Q: What does revTPSS give for IrGe (Pnma)?
A: The volume per atom is 15 Å3/atom.
Experimentally, it has a volume of 15.37 Å³/atom (diffraction).

Task: estimate the r²SCAN result for CrAs (Pnma).
Answer: volume per atom 17 Å3/atom
Experiment gives it a volume of 15.57 Å³/atom (diffraction).

Task: estimate the vdW-DF3-opt2 result for 2-manganese tetraphosphide.
Answer: theoretical Eg (direct) 0.60 eV
As measured, MnP4 (monoclinic 8-layer (8L), C2/c) has a band gap of 0.28 eV (single crystal, thermal gap, twice the resistivity activation energy, resistivity vs temperature).

Q: What does SCAN give for D022 NbAl3 (I4/mmm)?
A: The volume per atom is 16 Å3/atom.

Q: What does PBE+D3 give for dimorphite (tetraarsenic trisulfide)?
A: The volume per atom is 25 Å3/atom.
Experiment gives As4S3 (Pnma) a volume of 26.28 Å³/atom (diffraction).

Task: estimate the vdW-DF2 result for phenakite (beryllium silicate).
Answer: E_f -3.0 eV/atom
In experiments on it, the formation enthalpy is -2149.3 kJ/mol (298.15 K).

Q: What does LAK give for β-Ge3N4 (P63/m)?
A: The E_f is -0.1 eV/atom.
In the lab, Ge3N4 (phase not stated) shows a formation enthalpy of -65.3 kJ/mol (298 K).

Q: What does GGA-PBE give for wolframite-type magnesium tungstate?
A: The electronic part of the relative permittivity (εel) is 4.33.

Q: What does HSEsol give for orthorhombic ZnSiN2 (Pna21)?
A: The theoretical bandgap energy is 5.0 eV.

Q: What does HSE06+D3 give for B1 lithium bromide (remark: without LO-TO splitting)?
A: The highest Γ-point phonon frequency is 194 1/cm.
Measurements on LiBr (Fm-3m) find a highest zone-centre phonon of 170 cm⁻¹ (film, far-infrared transmission).

Q: What does BLYP give for inverse spinel magnesium indium sulfide (Imma)?
A: The compression modulus is 57 GPa.

Task: estimate the r²SCAN result for Na2ZnGe2Se6 (I4/mcm).
Answer: volume per atom 26 Å3/atom
Experiment gives Na2ZnGe2Se6 (I4/mcm) a volume of 25.62 Å³/atom (293 K, diffraction).